Calculated properties

| Crystal | Space group | Case | Theory | Result | expt. |
|---|---|---|---|---|---|
| CuKSe3Zr | Cmcm | - | DFT-PBE | net magnetic moment 0.0 μB per atom | - |
| Mn5O8Ru | C2/m | double counting: fixed, kelvin: 600 | PBEsol+DMFT at 600 K with a fixed double counting, paramagnetic | paramagnet's gap by DMFT 0.0 eV; paramagnet's largest lasting local moment along one axis by DMFT 4.7 μB; largest instantaneous local moment along one axis by DMFT 4.75 μB | - |
| CuO3P | R3 | - | DFT-PBE | density 1.24 g/cm³; energy above competing phases 42 meV/atom; cohesive energy 4.81 eV/atom | - |
| MoBr3 (molybdenum tribromide) | R-3 | - | DFT (r2SCAN) | volume 30 Å³ per atom | MoBr3 (Pmmn): volume = 28.53 Å³/atom (diffraction) |
| Fe2H14Mg3 | P-4m2 | - | DFT (r2SCAN) | net magnetic moment 0.0 μB per atom | - |
| B2FLi2NaO4 | C2/c | - | DFT (r2SCAN) | formation energy -2.6 eV per atom | - |
| CsMnS2 | I-42d | - | r2SCAN+rVV10 | formation energy -1.1 eV per atom | - |
| HgK2Se2 | Ibam | - | DFT (r2SCAN) | density 4.42 g/cm³; energy above competing phases 15 meV/atom; cohesive energy 2.44 eV/atom | - |
| Bi2BrS4Sc | C2/m | - | vdW-DF-cx | formation energy -1.0 eV per atom | - |
| AlIrNiSi | P2_1 | non-spin-polarized | DFT (r2SCAN) | volume 13 Å³ per atom | - |
| NaLiV2O6 | C2/c | - | r2SCAN+U | formation energy -2.4 eV per atom | - |
| Al2Cu3Mn4Ni3 | P-6m2 | - | DFT (r2SCAN) | volume 13 Å³ per atom | - |
| Zr3B4 | Immm | - | DFT (r2SCAN) | largest atomic moment 0.05 μB; magnetisation 0.03 T; size of the spin polarisation at Fermi level 30 %; lead of parallel spins over the best other order 1 meV per magnetic atom | - |
| Ho2V2O7 | Fd-3m | - | r2SCAN+U | volume 11 Å³ per atom | - |
| Be4HfNi4 | P4_2/nmc | - | DFT (r2SCAN) | formation energy -0.3 eV per atom | - |
| Ba2CsGaTe4 | I-42m | - | DFT (r2SCAN) | density 5.19 g/cm³; cohesive energy 3.48 eV/atom | - |